As measured, C (P63/mmc) has a volume of 8.82 Å³/atom (diffraction). 2H graphite (C) was studied in rev-vdW-DF2, where its mean atomic volume equals 8.8 Å3/atom.

Experimentally, MgAl2O4 (Fd-3m) has a volume of 9.45 Å³/atom (diffraction). Within B3LYP, MgAl₂O₄ spinel is found to have a mean atomic volume of 9.6 Å3/atom.